Calculated properties

| crystal | space group | theory | atomic volume [Å³ per atom] | experiment |
|---|---|---|---|---|
| ikunolite (Bi4S3) | R-3m | r2SCAN+D4 | 28.9 | volume 27.83 Å³/atom (diffraction) |
| HgAg<sub>2</sub>GeTe<sub>2</sub>Se<sub>2</sub> | No. 5 | r2SCAN+rVV10 | 28.8 | - |
| Pd<sub>16</sub>SnSi<sub>15</sub> (palladium tin silicide) | No. 8 | DFT-r2SCAN | 15.1 | - |
| Hg7Cd8TaSe8S8 | P1 | r2SCAN+rVV10 | 27.1 | - |
| Ca3Pd2 | R-3 | DFT-r2SCAN | 25.8 | - |
| AgHg2GaSe4 | I-42m | DFT-r2SCAN | 27.1 | - |
| CoGa3(NO2)4(NO3)16 | C2 | r2SCAN+rVV10 | 12.1 | - |
| stannite InZn<sub>2</sub>CuSe<sub>4</sub> | - | DFT-r2SCAN | 23.6 | - |
| Sb<sub>2</sub>Se<sub>3</sub> | No. 14 | r2SCAN+rVV10 | 28.6 | Sb2Se3 (Pnma): volume 26.92 Å³/atom (diffraction) |
| KCu3Te2 | C2/m | r2SCAN+rVV10 | 22.8 | volume 23.66 Å³/atom (diffraction) |
| SrZn<sub>2</sub>Te<sub>3</sub> (strontium zinc telluride) | No. 9 | r2SCAN+rVV10 | 31.7 | - |
| ScSbO<sub>4</sub> | No. 15 | DFT-HSE06 | 11.2 | - |
| NaTlO2 | R-3m | r2SCAN+rVV10 | 13.2 | - |
| LiCr3O8 | Pnnm | r2SCAN+U | 11.6 | - |
| K<sub>2</sub>PbO<sub>2</sub> (potassium lead oxide) | No. 2 | DFT-r2SCAN | 22.5 | - |
| Y-Ni-Zn-Al compound YNi<sub>3</sub>ZnAl | No. 10 | DFT-r2SCAN | 14.5 | - |